1. tetragonal BiO₈V₂Y [#119]: r2SCAN cell volume per atom 14 A^3/atom
2. V3Re [Fm-3m]: r2SCAN (remark: the magnetic order is undecided) maximum local magnetic moment 0.15 Bohr magnetons, magnetization 0.04 T, Fermi-level spin polarization magnitude 10 %, magnetic energy difference ΔE = E_other − E_FM (lowest-energy other order) 0.0 meV per magnetic atom
3. monoclinic Mg₂O₈V₃ [#12]: r2SCAN+U density 4.01 g/cm3, decomposition energy ΔE_d (compound minus competing phases) 51 meV per atom
4. orthorhombic Al₂GeN₄Zn [#31]: the Bethe-Salpeter equation for an X-ray absorption spectrum (on r2SCAN's bands) (remark: at one of N's 3 sites) σ_abs at the first N K-edge XAS peak (BSE) 2.63 Mb
5. monoclinic BBrMg₂N₂ [#15]: phonons at Γ and the response to a field (r2SCAN) low-frequency dielectric constant used as input to AMSET 9.0, effective PO phonon energy ħω_PO 36 meV
6. monoclinic LaN₃Ta [#12]: r2SCAN theoretical smallest direct gap 1.40 eV
7. orthorhombic AgSr [#63], spin-orbit: if heavy: linear response in r2SCAN EPC constant λ (r2SCAN, SOC-corrected where applicable) 0.23
8. delafossite AgO₂Sc, temperature: 300: Boltzmann equation in the hybrid HSE06 average κ_L at 300 K (HSE06, BTE) 25.24 W/(m·K), lattice thermal conductivity along the least conductive direction at 300 K (BTE, HSE06) 21.43 W/(m·K), max-to-min anisotropy ratio of the phonon thermal conductivity at 300 K from HSE06 BTE calculations 1.53, mean relative phonon linewidth at 300 K (BTE, HSE06) 2.00 %, ratio of coherences' conductivity κ_C to total lattice thermal conductivity at 300 K (Boltzmann equation, HSE06) 0.77 %
9. orthorhombic CaIn₂O₄ [#62]: DD-r2SCANH with spin-orbit coupling theoretical bandgap energy 4.6 eV; vs measured: band gap = 3.88 eV (orthorhombic, powder, diffuse reflectance)
10. monoclinic S₃Sb₂ [#14]: a photodiode's simulation (drift-diffusion, with HSE06's gap and AMSET on r2SCAN's bands) photodiode cut-off frequency 1.39 GHz, product of 3 dB bandwidth and QE 1.39 GHz, saturation current density J_sat 120.1 A/cm², QE at 355 nm 100 %
11. Sr3AlP3 [Cmce]: r2SCAN+rVV10 largest eigenvalue of κ_lat (r2SCAN, phonon BTE, T = 300 K) 2.88 W/(m·K)
12. tetragonal Ge₃NdRh [#107]: isotropic Eliashberg theory in r2SCAN isotropic Migdal–Eliashberg critical temperature 0.4 K
13. tetragonal AgAlS₄Sn [#82]: r2SCAN+rVV10 BTE-calculated LTC along the a axis at 300 K using r2SCAN 2.37 W/(m·K), b-axis κ_l at T = 300 K obtained by solving the BTE with the r²SCAN functional 2.37 W/(m·K), κ_L along c at 300 K (r2SCAN-BTE) 2.28 W/(m·K), κ-weighted median phonon MFP (r2SCAN, BTE, 300 K) 50.8 nm, κ_L (avg., isotopically pure, 300 K, r2SCAN-BTE) 2.36 W/(m·K), r2SCAN BTE 4ph share of heat-carrying phonon scattering at T = 300 K 20.6 %
14. orthorhombic O₃TlV [#57]: HSE06 magnetic moment per atom 0.0 μ_B/atom
15. tetragonal GeIn₂S [#122]: AMSET without the carriers' screening of phonons (r2SCAN's bands fitted to HSE06's, with spin-orbit coupling) AMSET-calculated mobility at 600 K for an electron concentration of 10¹⁹ cm⁻³ 493 cm²/(V s)
16. Bi12HfO20 [I23]: r2SCANh enthalpy of formation -1.5 eV atom⁻¹
17. monoclinic Ga₇Li₂ [#8]: DD-r2SCANH with spin-orbit coupling difference between the lowest direct and fundamental band gaps (E_dir − E_g) in DD-r2SCANH 0.50 eV
18. rhombohedral Mo₂O₉Ra₃ [#167]: r2SCAN enthalpy of formation -2.7 eV atom⁻¹
19. orthorhombic AuSi [#63]: G0W0@r2SCAN G0W0 quasiparticle lifetime of electrons 2 eV above the Fermi level 13.5 fs, electron IMFP at 2 eV (G0W0) 8.6 nm, electron IMFP at 5 eV (G0W0) 2.1 nm, G0W0 hole lifetime at 2 eV 18.9 fs, hole IMFP at 2 eV (G0W0) 9.9 nm
20. tetragonal BCaNNi [#129]: r2SCAN magnetic moment per atom 0.0 μ_B/atom
21. rhombohedral AlAsSeZn [#160]: r2SCAN cell volume per atom 23 A^3/atom
22. Pd3Bi2 [Cmcm]: r2SCAN magnetic moment per atom 0.0 μ_B/atom
23. triclinic Hg₃O₆W [#2]: HSE06 theoretical bandgap energy 2.3 eV
24. stannite Cu₂S₄SiZn: r2SCANh enthalpy of formation -0.7 eV atom⁻¹